{"compound": "PbTiCSe", "space_group": "R3m, No. 160", "system": "-0.75% biaxial strain in the (0001) plane", "method": "rev-vdW-DF2", "atomic volume [Å³/atom]": 24.4}
{"compound": "CsFeCrF6", "space_group": "Imma, No. 74", "method": "PBE+U", "atomic volume [Å³/atom]": 16.7}
{"compound": "Cs4Au6S5", "space_group": "P31m, No. 157", "system": "-1% uniaxial strain along [11-20]", "method": "DFT-PBEsol", "a-axis lattice constant [Å]": 10.22, "unit-cell edge length c [Å]": 5.342, "crystal density [g/cm³]": 6.487, "mean nearest-neighbor separation [Å]": 2.619, "distance from cesium to the closest atom in its first coordination shell [Å]": 3.476, "longest center-to-vertex distance in the Cs coordination polyhedron [Å]": 4.436, "experimental value": "unstrained Cs4Au6S5 (P31m): a = 10.243, c = 5.29 Å (diffraction)"}
{"compound": "potassium antimonide (K3Sb)", "space_group": "Fm-3m, No. 225", "system": "at 2 GPa", "method": "DFT (LDA)", "calculated band gap Eg [eV]": 1.36, "experimental value": "K3Sb (hexagonal, P63/mmc): band gap = 1.1 eV (n-type photocathode)"}